* Ba2SrCaO4 (space group P-3m1): HSEsol calculated least direct gap 4.38 eV, density 5.61 g/cm³, energy above competing phases 46 meV/atom
* CuBr (space group I4/m): hybrid DFT (HSE06) calculated least direct gap 1.89 eV; vs experimental value: CuBr (F-43m): band gap = 3.07 eV (1.6 K)
* La3Mn2As2F7 (space group C2/m): r2SCAN+U calculated least direct gap 1.77 eV
* Ba2CaMg3P4 (space group P42/mcm): hybrid DFT (HSE06) calculated least direct gap 1.72 eV
* TaNF (space group Cc): DFT (r2SCAN) calculated least direct gap 0.79 eV
* MoI3 (space group Pmmn): r2SCAN+D4 calculated least direct gap 1.93 eV
* tetragonal KMnF3 (space group I4/mcm): DFT (r2SCAN) calculated least direct gap 3.54 eV
* TeO3 (space group Imma): hybrid DFT (HSE06) calculated least direct gap 2.12 eV
* Pb2CdTeO6 (space group C2/c): hybrid DFT (HSE06) calculated least direct gap 3.76 eV
* La3BiS6 (space group Pmn21): hybrid DFT (HSE06) calculated least direct gap 2.02 eV
* beta-LiGaO2: r2SCANh calculated least direct gap 4.90 eV, density 4.24 g/cm³, energy above competing phases -87 meV/atom; vs experimental value: band gap = 5.6 eV (orthorhombic), density = 4.19 g/cm³ (orthorhombic, class 2mm)
* cubic Na3SbSe4 (space group I-43m): hybrid DFT (HSE06) calculated least direct gap 1.99 eV
* BeScGaS4 (space group Pnma): r2SCANh calculated least direct gap 2.49 eV, density 3.07 g/cm³, energy above competing phases 29 meV/atom
* La2ScGaO6 (space group P21/c): hybrid DFT (HSE06) calculated least direct gap 6.15 eV
* PbFCl-type CaBrF: hybrid DFT (HSE06) calculated least direct gap 6.40 eV, density 3.48 g/cm³, energy above competing phases -3 meV/atom
* LiGeBO3 (space group P-1): hybrid DFT (HSE06) calculated least direct gap 4.56 eV, density 3.01 g/cm³
* Ho4MgS7 (space group Cm): hybrid DFT (HSE06) (remark: 4f levels left out) calculated least direct gap 2.23 eV
* Zn5TeSe4 (space group I-4m2): DFT (r2SCAN) calculated least direct gap 1.57 eV
* BaBeGeO4 (space group Cm): hybrid DFT (HSE06) calculated least direct gap 5.88 eV
* BiAu3I6 (space group P312): r2SCAN+rVV10 calculated least direct gap 2.17 eV
* PON (space group P41): hybrid DFT (HSE06) calculated least direct gap 7.24 eV
* CuPt-ordered In0.5Ga0.5P: hybrid DFT (HSE06) calculated least direct gap 1.49 eV, density 4.45 g/cm³, energy above competing phases 40 meV/atom; vs experimental value: band gap = 1.85 eV (CuPt-ordered, 298 K, ordered alloy, smallest gap observed)
* La2SiCl2 (space group P-3m1): hybrid DFT (HSE06) calculated least direct gap 0.84 eV
* Li2CdSi (space group F-43m): DFT (r2SCAN) calculated least direct gap 1.08 eV